Simulation summary

crystal  symmetry  experimental value  theory  remark  formation energy from the elements [eV/atom]
Sc₃O  P6₃/mcm, no. 193  -  MS-B86bl  doubtful: it includes the strain energy of another functional's geometry  -1.4
B₆C  R3̄m, no. 166  -  HSE06  -  0.0
cubic CsCdCl₃  -  CsCdCl3 (6-layer polytype, P63/mmc): formation enthalpy -873 kJ/mol (powder, 298.1 K, solution calorimetry)  SevenNet-0 (machine-learned potential)  -  -1.6
Zr₄NiGe  I422, no. 97  -  r2SCAN+rVV10  -  -0.5